Task: estimate the HSE06+D3 result for C₂H₆N₁₀O₂ (space group P1̄, #2).
Answer: computed lowest direct bandgap 4.743 eV

Q: What does PET-MAD-S 1.6 (machine-learned potential) give for Ta₅ZrB₆ (space group C2/m, #12)?
A: The atomic volume is 12.6 Å³/atom.

Task: estimate the DFT (PBEsol) result for MoKCsOF₅ (space group Imm2, #44).
Answer: highest spin magnetic moment among all atomic sites 0.849 Bohr magnetons

Task: estimate the PET-MAD-S 1.6 (machine-learned potential) result for Ag₆Si₂O₇ (space group P2/c, #13).
Answer: atomic volume 13.4 Å³/atom
When it is measured, the volume is 13.57 Å³/atom (diffraction).

Task: estimate the WC result for V2CrFe (space group Fm-3m) (+4.5% shear strain between [110] and [001]).
Answer: electronic DOS in a window of about ±0.2 eV centered on the Fermi energy 0.477 states/eV per atom and avg. Fermi velocity v_F 2.738 10⁵ m/s

Q: What does PET-MAD-S 1.6 (machine-learned potential) give for InNaAs (space group C2/m, #12)?
A: The atomic volume is 25.0 Å³/atom.

Q: What does DFT (r2SCAN) give for CaBaGeS₄ (space group P2₁/m, #11) (-1% uniaxial strain parallel to [100])?
A: The effective mass of electrons is 0.87 m_e.

Q: What does PBEsol+DMFT give for Re₂NbS₄Se₂ (space group P3m1, #156)?
A: The largest paramagnetic-state d-shell local moment at long times is 0.222 Bohr magnetons, the maximum short-time (τ = 0) d-shell moment is 1.712 Bohr magnetons and the ratio of the quasiparticle effective mass to the band mass is 1.052.

Q: What does DFT (PBEsol) give for TcKCl₆ (space group R3̄m, #166)?
A: The compression modulus is 16 GPa.

Task: estimate the DFT (PBEsol) result for MoCo₆Nb (space group P4/mmm, #123).
Answer: volumetric mass density 9.777 g/cc, mean nearest-neighbour distance 2.510 Å, unit-cell parameter a 3.583 Å, lattice parameter c 7.179 Å and ⟨d⟩ from the Co site to its 8 NNs 2.521 Å

Q: What does DFT (PBEsol) give for CdMnMg₂SeTe₃ (space group Pm, #6) (remark: not the ground state)?
A: The formation energy from the elements is -0.54 eV/atom.

Q: What does DFT (PBEsol) give for TaZr₅Si₄ (space group P4/m, #83)?
A: The 589 nm reflectivity is 50.22 %, the real refractive index (589 nm) is 3.275, the imaginary part of the refractive index at 589 nm is 2.835, the real refractive index (193 nm) is 2.109 and the imaginary part of the refractive index at 193 nm is 2.510.

Q: What does DFT (r2SCAN) give for CuTi (space group Pm-3m) (on the lattice of CuHf)?
A: The Debye temperature derived from elastic moduli is 308.2 K.
In the lab, unstrained Cu0.5Ti0.5 (alloy, amorphous) shows a Debye temperature of 326 K (calorimetric, melt-spun ribbon, from low-temperature T^3 term, pulse calorimetry).

Q: What does rVV10 give for C₃₀H₁₀F₆N₂O₄S₂ (space group P2₁/c, #14) (at a pressure of 4 GPa) (remark: doubtful: the cell isn't fully relaxed)?
A: The atomic volume is 9.4 Å³/atom.
When C30H10F6N2O4S2 (P21/c) at ambient pressure is measured, the volume is 11.15 Å³/atom (296 K, diffraction).

Q: What does DFT (PBEsol) give for a two-dimensional (2D) nanosheet of Sb₄SSeTe₄ (uniaxial Δa/a_0 = -2%, with a the shortest lattice vector)?
A: The effective mass of electrons is 0.11 m_e.

Q: What does DFT (r2SCAN) give for Au2Al2SeS3 (space group C2)?
A: The wavenumber of the lowest-lying optical phonon at the Brillouin zone centre (negative if imaginary) is 38.09 cm-1.

Q: What does PET-OMat-S (machine-learned potential) give for CoPS₃ (space group C2/m, #12) (remark: doubtful: it includes the strain energy of another functional's geometry)?
A: The formation energy from the elements is -0.22 eV/atom.

Task: estimate the PET-OMat-S (machine-learned potential) result for MnBSi (space group P2₁/m, #11).
Answer: atomic volume 10.0 Å³/atom

Q: What does DFT (r2SCAN) give for Au₄PdY (space group F4̄3m, #216)?
A: The atomic volume is 19.1 Å³/atom.

Q: What does DFT (PBEsol) give for YBr₃ (space group P6₃/m, #176)?
A: The atomic volume is 29.1 Å³/atom.

Task: estimate the DFT (r2SCAN) result for Ti₂Co₂Hf₃Si₅ (space group Pmm2, #25).
Answer: electronic DOS in a window of about ±0.4 eV centered on the Fermi energy 0.625 states/eV per atom

Q: What does DFT (r2SCAN) give for AgBC₄N₄ (space group P4̄3m, #215) (+0.8% uniaxial strain parallel to [001])?
A: The effective mass of electrons is 2.56 m_e.

Q: What does PET-MAD-S 1.6 (machine-learned potential) give for VTi₃C₃N (space group R3m, #160)?
A: The compression modulus is 251 GPa.

Task: estimate the PBEsol+SOC result for GeP₂ (space group Pa3̄, #205).
Answer: electronic DOS in a window of about ±0.4 eV centered on the Fermi energy 0.260 states/eV per atom

Task: estimate the DFT (r2SCAN) result for CoMn₃Ta₂ (space group R3̄m, #166).
Answer: computed VBM–CBM gap 0.00 eV

Task: estimate the WC result for MoLi₂F₆ (space group P312, #149) ((0001) biaxial strain, ε_∥ = -1.5%, ε_⊥ = 0).
Answer: electronic DOS in a window of about ±0.2 eV centered on the Fermi energy 0.855 states/eV per atom, spin polarisation in the vicinity of the Fermi level 100 %, highest spin magnetic moment among all atomic sites 1.554 Bohr magnetons, energy difference ΔE with respect to the unstrained lattice 1.774 meV atom⁻¹ and ⟨σ_∥⟩ (tension positive) -1.759 GPa

Q: What does hybrid DFT (HSE06) give for YLaLi₂S₄ (space group I4̄m2, #119)?
A: The atomic volume is 22.2 Å³/atom.

Q: What does SG4 give for B₂PSb (space group R3m, #160)?
A: The VRH shear modulus G is 100.5 GPa, the modulus of elasticity (Hill average) is 240.4 GPa, the single-crystal elastic constant C11 is 266.4 GPa, the single-crystal elastic constant C12 is 70.30 GPa, the single-crystal elastic constant C13 is 47.45 GPa and the single-crystal elastic constant C33 is 322.9 GPa.

Q: What does PET-OMat-S (machine-learned potential) give for SnCa₂Sr₄GeSe₈ (space group C2/m, #12)?
A: The wavenumber of the lowest-lying optical phonon at the Brillouin zone centre (negative if imaginary) is -40.02 cm-1.

Q: What does DFT (r2SCAN) give for AlGaAu₂Y (space group P4/nmm, #129)?
A: The unit-cell parameter a is 4.277 Å, the lattice parameter c is 10.65 Å, the volumetric mass density is 9.876 g/cc, the mean nearest-neighbour distance is 2.664 Å, the shortest Y–neighbor distance in the first coordination shell is 3.238 Å and the d_max from Y to its first coordination shell is 3.454 Å.

Q: What does AM05 give for TiSrO₃ (space group Amm2, #38) (using the BaTiO₃ cell parameters)?
A: The effective mass of electrons is 0.77 m_e.
In experiments on TiSrO3 (Pm-3m), the electron mass is 1.5 mₑ (a cyclotron mass, at a low temperature, by quantum oscillations, on electron-doped single crystals).

Task: estimate the hybrid DFT (HSE06) result for Ni₄Ca₇Sr (space group P1, #1).
Answer: electronic DOS in a window of about ±0.4 eV centered on the Fermi energy 0.552 states/eV per atom